DFT results

Task: estimate the GGA-PBE result for MgZnO2 (Cmmm).
Answer: computed Eg (direct) 2.014 eV
Measurements on MgZnO2 (alloy, P63mc) find a band gap of 4.5 eV (film).

Task: estimate the LAK result for LiInO2 (R-3m).
Answer: computed Eg (direct) 3.337 eV

Q: What does r²SCAN give for orthorhombic HfZrSn2O6 (Pmm2) (constrained to the Ge2ZrHfO6 lattice)?
A: The computed Eg (direct) is 2.243 eV.

Q: What does PBE0 give for 2H-tungsten(IV) selenide (P63/mmc)?
A: The computed Eg (direct) is 2.844 eV.
Measurements on it find a smallest direct gap of 1.73 eV (2H).